First-principles data

Within r²SCAN, CuYO₃ (Pbcm, orthorhombic) is found to have a mean atomic volume of 12 Å³/atom.

Within GGA-PBEsol, Ni₅Cr (Amm2, orthorhombic) is found to have a mean atomic volume of 10 Å³/atom.

Within r2SCAN+D3(BJ), RhSb₃Se₃S₅ (Cm, monoclinic) is found to have a mean atomic volume of 23 Å³/atom.

Within r2SCAN+D3(BJ), Bi₂Sb₃GaTe₉ (Cm, monoclinic) is found to have a mean atomic volume of 33 Å³/atom.

Within r²SCAN, Co2Ag3Al2 (P-1) is found to have a mean atomic volume of 14 Å³/atom.

WMoCu₂O₇ (P1̄, triclinic) was studied in GGA-PBEsol, where its mean atomic volume equals 12 Å³/atom.

Within r²SCAN, Zn₃Hg₂SeTe₄ (R3m, rhombohedral) is found to have a mean atomic volume of 30 Å³/atom.

CaCo2B2N (I4/mmm) was studied in r2SCAN+rVV10, where its mean atomic volume equals 10 Å³/atom.

GaHg₂CuTeS₃ (Cm, monoclinic) was studied in SevenNet-0 (machine-learned potential), where its mean atomic volume equals 25 Å³/atom.

Within GGA-PBEsol, AlAgTe₂ (Pmn2₁, orthorhombic) is found to have a mean atomic volume of 30 Å³/atom. Experimentally, AlAgTe2 (I-42d) has a volume of 29.31 Å³/atom (diffraction).

Within GGA-PBEsol, Pt₃Fe₂V (P4/mmm, tetragonal) is found to have a mean atomic volume of 14 Å³/atom.

Within GGA-PBEsol, VMnSb₂O₈ (Cmmm, orthorhombic) is found to have a mean atomic volume of 11 Å³/atom.

Zn₂CuY₃ (P4/mmm, tetragonal) was studied in r2SCAN+D3(BJ), where its mean atomic volume equals 22 Å³/atom.

GaLuY₆O (F4̄3m, cubic) was studied in r²SCAN, where its mean atomic volume equals 26 Å³/atom.

GaZr₅HfSb₂ (Amm2, orthorhombic) was studied in GGA-PBEsol, where its mean atomic volume equals 21 Å³/atom.

CrInScF₆ (C2, monoclinic) was studied in GGA-PBEsol, where its mean atomic volume equals 18 Å³/atom.

Sr2ZnAl3 (Cm) was studied in GGA-PBEsol, where its mean atomic volume equals 24 Å³/atom.

Within WC, InLaCa₂S₄ (P2/m, monoclinic) is found to have a mean atomic volume of 25 Å³/atom.

KLuO2 (P63/mmc) was studied in r²SCAN, where its mean atomic volume equals 15 Å³/atom.

Within r2SCAN+D3(BJ), NbAu (Cmme) is found to have a mean atomic volume of 17 Å³/atom.

Within GGA-PBEsol, V₂Nb₂Sr₅O₁₅ (P3m1, trigonal) is found to have a mean atomic volume of 12 Å³/atom.

Pt₅Rh₄ (I4/mmm, tetragonal) was studied in r2SCAN+D3(BJ)-ATM, where its mean atomic volume equals 15 Å³/atom.

Within r²SCAN, Al₃NiPd₂Zr₃ (P6̄2m, hexagonal) is found to have a mean atomic volume of 17 Å³/atom.

Ni₂PdPtSi₃Ge (Pm, monoclinic) was studied in MACE-MPA-0 (machine-learned potential), where its mean atomic volume equals 14 Å³/atom.